Calculated properties

Formula & Symmetry & Case & Method & Remark & Calculated band gap [eV] & experiment \\
\hline
hexagonal HfSeTe & P6₃mc, hexagonal & - & PBE+D3(BJ) & - & 0.00 & - \\
orthorhombic TaSbO₅ & Cmcm, orthorhombic & - & DFT-HSE06 & - & 2.92 & - \\
orthorhombic W₃MoSe₈ & Imm2, orthorhombic & +1.5% uniaxial strain along [001] & GFN1-xTB (tight binding) & - & 1.33 & - \\
tetragonal Rb₂CsScF₆ & I4/m, tetragonal & - & LDA (VWN) & - & 5.74 & - \\
orthorhombic Sb₂TiAlO₆ & Pmm2, orthorhombic & on the lattice of Sb2TiFeO6 & DFT-PBE & - & 0.00 & - \\
monoclinic Sc₃InN₄ & C2/c, monoclinic & - & DFT-PBEsol & - & 1.06 & - \\
MgHgSe2 & R3m & - & PBE0@PBE & - & 1.71 & - \\
trigonal As₂O₃ & P3̄m1, trigonal & - & DFT-r2SCAN & - & 0.99 & As2O3 (phase not stated): band gap = 4.0 eV (approximate value) \\
MgLaScO4 & I4mm & - & DFT-PBE & - & 2.74 & - \\
monoclinic YNbO₄ & P2₁/c, monoclinic & +2.4% uniaxial strain along [001] & DFT-PBEsol & - & 2.05 & unstrained YNbO4 (C2/c): band gap = 4.1 eV (powder, absorption edge and luminescence excitation) \\
monoclinic InGaAl₂O₆ & Pm, monoclinic & - & RPBE & - & 2.57 & - \\
rhombohedral BiSbTe₃ & R3m, rhombohedral & +2.25% uniaxial strain along [1-100] & PBE+D3(BJ) & doubtful: the gap is so narrow that the bands may be crossed or inverted & 0.03 & - \\
GeSi3O8 & C2 & +0.8% uniaxial strain along [010] & HSE06@PBE & - & 6.82 & - \\
orthorhombic WMoS₄ & Pmma, orthorhombic & - & HSE06@PBE & - & 1.40 & WMoS4 (alloy, P63/mmc): band gap = 1.4 eV (photoluminescence at ambient conditions) \\
tetragonal LiLaTi₂O₆ & P4/mmm, tetragonal & - & r2SCANh & - & 3.24 & - \\
trigonal MgZn₃S₃Te & P3m1, trigonal & +3% uniaxial strain along [11-20], other dimensions held & DFT-HSE06 & - & 1.26 & - \\